GaAl4Sb5 in R3m; LDA; effective mass of electrons: 0.05 m_0
β-BiAsO₄, (001) facet, 5.8 Å film; LAK; VBM depth below vacuum: 7.6 eV
TiFe₃N in #221; rSCAN (remark: doubtful); total magnetic moment per atom: 1.0 Bohr magnetons per atom
CaMgTe₂ in #156; PBEsol; V/N: 38 Å³/atom
TaMnGe4 in C2/m, (100) surface, 12.4 Å film; PBEsol; E_surf: 1.2 J m⁻²
InP, (110) film, about 8 Å thick, with Al for the outermost In; PBEsol; work function: 5.1 eV
PrAu₂Al₂ in #129; PET-OMat-S (machine-learned potential); V/N: 21 Å³/atom
Ti3Ag in P63/mmc; PBEsol; V/N: 17 Å³/atom [measured: Ti3Ag (P4/mmm): volume = 17.31 Å³/atom (diffraction)]
PdSbTe in #198, (001) facet, 13.3 Å film; LDA; work function: 4.9 eV
orthorhombic GeS in #62, 2D sheet, 3 layers; vdW-DF-cx; electron affinity χ: 3.6 eV [measured: GeS (Pnma): electron affinity = 4.11 eV (photoemission ionisation energy minus band gap)]
ordered HgAl₀.₅In₁.₅Se₄ in #5; PET-OMAD-S (machine-learned potential); V/N: 28 Å³/atom
Sb2S3 in Pnma, sheet, 2 layers; LDA; cleaving energy: 0.5 J m⁻²
GaVC₂ in #186, (112̄0) facet, 4.9 Å film; PBEsol; calculated direct gap E_g,dir: 0.464 eV
GeAs, 2D sheet; revPBE; enthalpy of formation: -0.1 eV atom⁻¹
WRuO4 in Cmmm, (100) surface, 10.1 Å film; PBEsol; E_surf: 1.7 J m⁻²
HfTi3 in P4/mmm, V substituting for Hf, 1 in 8; PBE; lattice parameter along the a axis: 2.948 Å; length of lattice vector c: 8.492 Å; mean dopant–neighbour distance over the 12 closest atoms: 2.996 Å; relative variation of the volume per atom: -1.302 %